Calculated properties

wurtzite MgTe (P63mc) by GGA-PBE → theoretical density 3.659 g/cm³, mean distance to the closest neighbouring atom 2.817 Å, unit cell dimension a 4.607 Å, unit-cell edge length c 7.499 Å, mean bond length between the Mg site and its 4 nearest neighbours 2.818 Å; vs expt.: density 3.86 g/cm³ (wurtzite, calculated (X-ray) density), a = 4.529, c = 7.345 Å (wurtzite)
corundum-type Ga2O3 by GGA-PBEsol → static relative permittivity 15.0; vs expt.: Ga2O3 (alpha, corundum, R-3c): static permittivity 12.14 (film, in the basal plane, 300 K, infrared ellipsometry with LST relation)
GaAl2Sb3 (I-4m2), ε = +1% along [001], all other strain components zero by GGA-PBEsol → lowest zone-centre optic mode frequency (negative when imaginary) 54.00 1/cm
CSiO4 (P21) by GGA-PBEsol → mh* (harmonic average over directions) 2.591 m_e, GH 67.03 GPa, VRH-averaged elastic modulus E 145.8 GPa